First-principles data

Calculations on Mg2PN3 [Cmc21] with HSE06 yield a density of 3.145 g/cm³, a mean distance to the nearest neighbour of 1.774 Å, a lattice constant a of 9.701 Å, a lattice constant b of 5.641 Å, a lattice constant c of 4.692 Å and a mean distance from Mg to its 4 nearest neighbours of 2.098 Å. As measured, it has a = 9.705 Å (powder X-ray diffraction, on the paper's own axes).
With PBEsol, we obtain for TiHfSe3 [P21/m] a density of 7.476 g/cm³, a mean distance to the nearest neighbour of 2.573 Å, a lattice constant a of 6.402 Å, a lattice constant b of 3.570 Å, a lattice constant c of 9.281 Å and a β of the conventional cell of 104.0 °.
With HSE06, we obtain for Hf2Fe2Ir2AlGa [P-4m2] (2 + 2 superlattice) a density of 13.63 g/cm³, a mean distance to the nearest neighbour of 2.653 Å, a lattice constant a of 4.340 Å, a lattice constant c of 12.28 Å, a mean distance from Ga to its 8 nearest neighbours of 2.663 Å and a mean distance from Al to its 8 nearest neighbours of 2.653 Å.
Calculations on Ir4Ti4LuGd [P4/mmm] (superlattice period 1 + 1) with PBEsol yield a density of 11.49 g/cm³, a mean distance to the nearest neighbour of 2.652 Å, a lattice constant a of 4.184 Å, a lattice constant c of 10.66 Å, a mean distance from Lu to its 16 nearest neighbours of 3.293 Å and a mean distance from Gd to its 16 nearest neighbours of 3.317 Å.